First-principles data

KNaAsH (#156) by vdW-DF2 (remark: without LO-TO splitting) → highest-frequency Γ mode without LO–TO splitting 1817 cm^-1
CuAg (#164) by optPBE-vdW (remark: without LO-TO splitting) → highest-frequency Γ mode without LO–TO splitting 210 cm^-1
LiAg3I4 (I-42m) by PET-OMAD-S (machine-learned potential) (remark: without LO-TO splitting) → highest-frequency Γ mode without LO–TO splitting 272 cm^-1
Nb2W3Cr4 (#164) by SevenNet-0 (machine-learned potential) (remark: without LO-TO splitting) → highest-frequency Γ mode without LO–TO splitting 220 cm^-1
CSi3 (P-3m1) by hybrid DFT (HSE06) (remark: without LO-TO splitting) → highest-frequency Γ mode without LO–TO splitting 781 cm^-1
LiYPtSi (#216) by vdW-DF-cx (remark: without LO-TO splitting) → highest-frequency Γ mode without LO–TO splitting 373 cm^-1
Be2Hg2STe3 (#25) by DFT (r2SCAN) (remark: without LO-TO splitting) → highest-frequency Γ mode without LO–TO splitting 485 cm^-1
In3Ga2B2P7 (#160) by DFT-PBEsol (remark: without LO-TO splitting) → highest-frequency Γ mode without LO–TO splitting 712 cm^-1
In2SSe2 (#166) by DFT (LDA) (remark: without LO-TO splitting) → highest-frequency Γ mode without LO–TO splitting 218 cm^-1
rock-salt AgBr (#225) by DFT (LDA) (remark: without LO-TO splitting) → highest-frequency Γ mode without LO–TO splitting 97 cm^-1; vs experiment: highest zone-centre phonon = 79 cm⁻¹ (290 K, far-infrared reflection)
Al5AsSb4 (#160), +3% uniaxial strain along [1-100] by hybrid DFT (HSE06) (remark: without LO-TO splitting) → highest-frequency Γ mode without LO–TO splitting 360 cm^-1
AgZr6Sn (#187) by DFT-PBEsol (remark: without LO-TO splitting) → highest-frequency Γ mode without LO–TO splitting 212 cm^-1
La4O (#221) by DFT (r2SCAN) (remark: without LO-TO splitting) → highest-frequency Γ mode without LO–TO splitting 251 cm^-1
In6As5N (#157), +1% biaxial strain in the (10-10) plane by DFT-PBEsol (remark: without LO-TO splitting) → highest-frequency Γ mode without LO–TO splitting 469 cm^-1
CH4 (I-43m), at 0.5 GPa by vdW-DF3-opt2 (remark: without LO-TO splitting) → highest-frequency Γ mode without LO–TO splitting 3085 cm^-1
TaVMoRu (#99), +1.5% biaxial strain in the (100) plane by PET-MAD-S 1.6 (machine-learned potential) (remark: without LO-TO splitting) → highest-frequency Γ mode without LO–TO splitting 272 cm^-1
CuAlSn2O6 (#146), at 8 GPa by PET-OMat-S (machine-learned potential) (remark: without LO-TO splitting) → highest-frequency Γ mode without LO–TO splitting 667 cm^-1
IrNi5 (#65) by DFT (r2SCAN) (remark: without LO-TO splitting) → highest-frequency Γ mode without LO–TO splitting 275 cm^-1
BeGaAlTe4 (I-4), -0.8% biaxial strain in the (001) plane by DFT-PBEsol (remark: without LO-TO splitting) → highest-frequency Γ mode without LO–TO splitting 472 cm^-1
ε-Ti2N (P42/mnm), -2% biaxial strain in the (110) plane by GFN1-xTB (tight binding) (remark: without LO-TO splitting) → highest-frequency Γ mode without LO–TO splitting 390 cm^-1
TiPb2O6 (#162) by DFT-PBEsol (remark: without LO-TO splitting) → highest-frequency Γ mode without LO–TO splitting 641 cm^-1
Heusler ScCu2In (Fm-3m) by HSE12s (remark: without LO-TO splitting) → highest-frequency Γ mode without LO–TO splitting 233 cm^-1
WVGeSi3 (#8) by DFT-PBEsol (remark: without LO-TO splitting) → highest-frequency Γ mode without LO–TO splitting 408 cm^-1
In5GaP6 (#156) by GFN1-xTB (tight binding) (remark: without LO-TO splitting) → highest-frequency Γ mode without LO–TO splitting 362 cm^-1
Ba2LaNbO6 (#12), -1% uniaxial strain along [010] by r2SCAN+D3(BJ) (remark: without LO-TO splitting) → highest-frequency Γ mode without LO–TO splitting 774 cm^-1
Ti3Cu2 (I4/mmm) by HSE03 (remark: without LO-TO splitting) → highest-frequency Γ mode without LO–TO splitting 288 cm^-1
Cs4Li4PoTe3 (#107) by DFT (r2SCAN) (remark: without LO-TO splitting) → highest-frequency Γ mode without LO–TO splitting 303 cm^-1
In4NPAs2 (#156), +3% biaxial strain in the (10-10) plane by SevenNet-0 (machine-learned potential) (remark: without LO-TO splitting) → highest-frequency Γ mode without LO–TO splitting 442 cm^-1
LaYMn2Fe2P4 (#21) by MACE-MPA-0 (machine-learned potential) (remark: without LO-TO splitting) → highest-frequency Γ mode without LO–TO splitting 359 cm^-1
wurtzite CdSe (P63mc), -2% biaxial strain in the (10-10) plane by DFT (LDA) (remark: without LO-TO splitting) → highest-frequency Γ mode without LO–TO splitting 200 cm^-1
Co4NiPtGa6 (#139), at 5 GPa by DFT-PBEsol (remark: without LO-TO splitting) → highest-frequency Γ mode without LO–TO splitting 299 cm^-1
rock-salt PbSe, -3.6% uniaxial strain along [111], other dimensions held by GFN1-xTB (tight binding) (remark: without LO-TO splitting) → highest-frequency Γ mode without LO–TO splitting 48 cm^-1; vs experiment: unstrained PbSe (Fm-3m): zone-centre TO phonon = 5.4 meV, or 43.6 cm⁻¹ (far-infrared reflection)